{"compound": "Al2Cu", "space_group": "P-3m1, No. 164", "method": "EAM (force field)", "remark": "doubtful: it relaxed to a cell whose proportions differ from the given one's by over 8%", "atomic volume [Å3/atom]": 15.2, "measured": "Al2Cu (I4/mcm): volume 14.96 Å³/atom (diffraction)"}
{"compound": "Bi2RuScO6", "space_group": "P4/mmm, No. 123", "system": "pressurized to 8 GPa", "method": "r²SCAN", "density of states N(E) averaged over approximately EF ± 0.2 eV [states/eV per atom]": 0.270, "DOS spin polarization near EF [%]": -63.40, "largest local spin magnetic moment μ_spin [μ_B]": 0.774}
{"compound": "SrSn6N8", "space_group": "Imm2, No. 44", "method": "GGA-PBE", "remark": "doubtful: it includes the strain energy of another functional's geometry", "ΔEf [eV per atom]": 0.28}
{"compound": "PtPdSi2", "space_group": "Pmn21", "system": "-3% biaxial strain in the (001) plane, other dimensions held", "method": "GGA-PBE", "mean NN distance [Å]": 2.415, "minimum first-shell distance around Si [Å]": 2.409, "maximum first-shell bond length around silicon [Å]": 2.735}
{"compound": "GaAl5PAs5", "space_group": "P3m1, No. 156", "method": "SevenNet-l3i5 (machine-learned potential)", "shear modulus (VRH average) [GPa]": 21.45, "Young's modulus E in the Hill approximation [GPa]": 59.10, "C11 [GPa]": 96.90, "C12 [GPa]": 58.69, "C13 [GPa]": 72.74, "C33 [GPa]": 149.2}
{"compound": "IrCoNi2Si4", "space_group": "Pm, No. 6", "system": "-1.5% isotropic strain within the (001) plane", "method": "GGA-PBEsol", "maximum first-shell bond length around silicon [Å]": 2.640, "strain perpendicular to the (001) plane [%]": 1.462}
{"compound": "CoNbSi2", "space_group": "Pmmm, No. 47", "system": "in the CoVSi2 lattice", "method": "r²SCAN", "theoretical band gap [eV]": 0.00}
{"compound": "HfSnS4", "system": "free-standing 2D crystal", "method": "RPBE", "valence band maximum below the vacuum level [eV]": 6.82}
{"compound": "Pb3Se2Te", "space_group": "P-3m1, No. 164", "system": "ε_biax = +1.5% in the (0001) plane, all other strains zero", "method": "LDA (VWN)", "theoretical band gap [eV]": 0.36}
{"compound": "SnO2", "space_group": "I4/m, No. 87", "system": "+1.6% strain along the [001] axis, no transverse cell relaxation", "method": "rigid-ion Morse (force field)", "strain energy per atom [meV atom⁻¹]": 3.679, "stress along the uniaxial loading direction (positive for tension) [GPa]": 4.829}
{"compound": "Sr2RuTaO6", "space_group": "P4/mmm, No. 123", "method": "GGA-PBEsol", "total magnetic moment per atom [μB per atom]": 0.10}
{"compound": "CsCl-type RbBr", "method": "r²SCAN", "ΔEf [eV per atom]": -2.06, "measured": "RbBr (Fm-3m): formation enthalpy -389.2 kJ/mol (298 K)"}
{"compound": "39R-SiC", "system": "[0001] axis strained uniaxially by +2.25%", "method": "r²SCAN+rVV10", "hole eff. mass (directional harmonic avg.) [mₑ]": 0.675, "measured": "unstrained SiC (phase not stated): hole mass 1 m_e (mean value)"}
{"compound": "FeCoPd", "space_group": "P3m1, No. 156", "method": "LDA", "total magnetic moment per atom [μB per atom]": 1.59}
{"compound": "face-centered cubic Rh", "method": "r²SCAN+rVV10", "atomic volume [Å3/atom]": 13.7, "measured": "volume 13.75 Å³/atom (diffraction)"}
{"compound": "Ir2Co5Ni", "space_group": "C2/m, No. 12", "system": "[100] axis strained uniaxially by -0.8%", "method": "GGA-PBEsol", "maximum first-shell bond length around iridium [Å]": 2.576, "average lateral strain [%]": 0.198}
{"compound": "CaH2O2", "system": "free-standing 2D crystal, both in-plane lattice constants changed by +3%", "method": "r²SCAN", "strain energy per atom [meV atom⁻¹]": 6.979, "mean in-plane 2D stress (positive = tensile) [N/m]": 1.813}
{"compound": "AuAlAsI", "space_group": "R3m, No. 160", "system": "ε_biax = +1.6% in the (0001) plane, all other strains zero", "method": "GGA-PBE", "strain energy per atom [meV atom⁻¹]": 4.350, "mean in-plane stress σ∥ (positive = tensile) [GPa]": 1.490}
{"compound": "MgIn2Se4", "space_group": "Fd-3m, No. 227", "method": "LDA", "relative total energy (I-42d phase taken as zero) [meV atom⁻¹]": -30.23}
{"compound": "Sn2GeSiO8", "space_group": "Pmmm, No. 47", "method": "HSE06@PBE", "theoretical band gap [eV]": 2.90}
{"compound": "Na2ZrMoO6", "space_group": "R3, No. 146", "method": "GGA-PBE", "remark": "doubtful: it includes the strain energy of another functional's geometry", "ΔEf [eV per atom]": -2.38}
{"compound": "PbZnSeTe", "space_group": "P3m1, No. 156", "method": "MACE-MPA-0 (machine-learned potential)", "ΔEf [eV per atom]": -0.40}
{"compound": "Zr5C2P3", "space_group": "R-3m, No. 166", "method": "LDA", "density of states N(E) averaged over approximately EF ± 0.2 eV [states/eV per atom]": 0.262}
{"compound": "SrMgO2", "space_group": "R-3m, No. 166", "method": "rigid-ion Morse (force field)", "shear modulus (VRH average) [GPa]": 44.96, "Young's modulus E in the Hill approximation [GPa]": 118.2, "C11 [GPa]": 142.5, "C12 [GPa]": 89.76, "C13 [GPa]": 72.31, "C33 [GPa]": 211.1}